Crystal & Space group & System & Method & Remark & Result & measured \\
\hline
Mo2S2SeTe & P3m1, trigonal & P substituting for Te (P_Te), 1-in-4 replacement & rev-vdW-DF2 & - & substitutional energy 0.0 eV & - \\
LiSrSbS3 & P2_1/c, monoclinic & Ni substituting for Li (Ni_Li), 1-in-4 replacement & AM05 & - & M_tot per cell 1.002 μB; maximum site-projected spin moment 0.752 μB & - \\
rutile RuO2 & - & (001) slab, 7.7 Å thick film & DFT-PBE & - & work function Φ 4.4 eV & RuO2 (P42/mnm): work function 4.8 eV \\
MgHgZnS3 & P3m1 & (11-20) surface, 7.9 Å film & revPBE & - & electron affinity χ 4.0 eV & - \\
MoWSi4 & P4/nmm, tetragonal & (100) slab, 4.8 Å thick film & DFT-PBE & - & electronic density of states near the Fermi level (within about 0.2 eV) 0.871 states/eV per atom & - \\
Cd4SSeTe2 & Cm, monoclinic & - & MACE-MPA-0+D3(BJ) (machine-learned potential) & - & V/N 31 Å3/atom & - \\
TaWMo & Fmm2, orthorhombic & (010) slab, 9.2 Å thick film & DFT-PBE & - & avg. NN distance r_NN 2.734 Å; slab thickness between the outermost nuclei 6.979 Å; shortest interatomic distance 2.703 Å & - \\
vacancy-ordered double perovskite Cs2SnCl6 & Fm-3m, cubic & (111) slab, 11.9 Å thick film & HSE06@PBE & - & valence band maximum below the vacuum level 7.8 eV & - \\
Cs2SnGeBr3Cl3 & Pmmm, orthorhombic & - & PBE+D3 & - & CBM effective mass 0.13 m_e & - \\
L12 Fe3Ge & - & (111) slab, 6.2 Å thick film & DFT-PBE & doubtful: it includes the strain energy of another functional's geometry & surface energy σ 1.5 J m-2 & - \\
HfVGe & I4/mmm, tetragonal & - & DFT-PBE & - & unit-cell parameter a 3.723 Å; unit cell dimension c 14.42 Å; mass density 10.04 g/cm³; avg. NN distance r_NN 2.656 Å; shortest interatomic distance 2.622 Å & a = 3.72 Å \\
TiAl3O6 & R3, rhombohedral & - & DFT-PBEsol & - & unit-cell parameter a 4.872 Å; unit cell dimension c 13.22 Å & - \\
B2 HfCo & Pm-3m, cubic & (110) slab, 6.7 Å thick film & DFT-PBE & - & surface energy σ 1.7 J m-2 & - \\
Mg3ZnS3O & Amm2 & neutral Mg vacancy (next to 2 O), 32-atom cell & DFT (r2SCAN) & - & maximum host-atom displacement Δr_max 0.497 Å & - \\
CoPd2Ni2 & I4mm, tetragonal & (110) slab, 7.4 Å thick film & DFT-PBE & - & net magnetization 0.8 μ_B/atom & - \\
MgZn2O3 & P2_1, monoclinic & neutral O vacancy (V_O) (site 3 of 3), 24-atom supercell & HSE06@PBE & - & theoretical widest DOS gap near the Fermi level E_F 2.825 eV; theoretical energy gap between occupied and unoccupied states 2.825 eV & MgZn2O3 (alloy, P63mc): band gap 3.99 eV (film, optical transmission) \\
PtNiGe & Pmmn & - & DFT (r2SCAN) & doubtful: it includes the strain energy of another functional's geometry & ΔE_f -0.2 eV/atom & - \\
Mg2SiGeO6 & Cm, monoclinic & - & PBE+D3(BJ) & - & CBM effective mass 0.42 m_e & - \\
Li3NbTe4 & P-43m, cubic & - & PET-OMAD-S (machine-learned potential) & - & C11 17.34 GPa; C12 -0.98 GPa; C44 -0.56 GPa; maximum phonon frequency at Γ (simulation cell) 367.5 1/cm & - \\
MnFeTe2 & P-4m2, tetragonal & - & rev-vdW-DF2 & - & electronic density of states near the Fermi level (within about 0.2 eV) 0.515 states/eV per atom; average Fermi velocity 3.764 10⁵ m/s; DOS spin polarization near E_F 26.45 %; maximum site-projected spin moment 2.219 μB & - \\
ZrGeHf4O12 & I222 & - & HSE06@PBE & - & theoretical band gap 6.1 eV & - \\
β-Sn3N4 & P63/m & (0001) surface, 6.9 Å film & DFT-PBE & - & valence band maximum below the vacuum level 5.1 eV & Sn3N4 (Fd-3m): ionisation energy 5.9 eV (film) \\
AlBNP & P3m1, trigonal & - & HSE06@PBE & - & theoretical smallest direct gap 2.116 eV & - \\
CdGa2GeN4 & I-4, tetragonal & In substituting for Cd (In_Cd), 1-in-4 doping, with +1.5% equibiaxial strain parallel to (001) & AM05 & - & theoretical widest DOS gap near the Fermi level E_F 0.829 eV; theoretical energy gap between occupied and unoccupied states 0.000 eV & - \\